Calculated properties

According to r2SCAN, Ni3In2Bi2 in C2/m (+4.5% biaxial strain in the (100) plane) has a lattice constant a of 12.47 Å, a lattice constant b of 4.319 Å, a lattice constant c of 5.718 Å, a density of 9.602 g/cm³, a mean distance to the nearest neighbour of 2.616 Å and a shortest distance from Bi to its first shell of neighbours of 2.637 Å.
At the r2SCAN level, B11 TiCu (-1.5% uniaxial strain along [110]) shows a lattice constant a of 3.080 Å, a lattice constant c of 5.929 Å, a density of 6.577 g/cm³, a mean distance to the nearest neighbour of 2.562 Å, a shortest distance from Ti to its first shell of neighbours of 2.610 Å and a longest distance from Ti to its first shell of neighbours of 3.187 Å. Experimentally, unstrained TiCu (amorphous) has a density of 6.25 g/cm³. Experimentally, unstrained TiCu (γ, B11, P4/nmm) has a = 3.11, c = 5.89 Å.
According to PBE, B2 Cd2 O5 in #2 (+0.5% biaxial strain in the (010) plane) has a lattice constant a of 3.542 Å, a lattice constant b of 6.435 Å, a lattice constant c of 10.12 Å, a density of 4.893 g/cm³, a mean distance to the nearest neighbour of 1.568 Å and a shortest distance from Cd to its first shell of neighbours of 2.232 Å. Experimentally, B2 Cd2 O5 (P-1) has a = 3.449, b = 6.36, c = 9.95 Å (X-ray structure determination, on the paper's own axes).
At the PBE+D3(BJ) level, SnReS2Se2 in P3m1 (-3% uniaxial strain along [11-20]) shows a lattice constant a of 3.509 Å, a lattice constant c of 11.97 Å, a density of 7.028 g/cm³, a mean distance to the nearest neighbour of 2.516 Å, a shortest distance from Sn to its first shell of neighbours of 2.540 Å and a longest distance from Sn to its first shell of neighbours of 2.737 Å.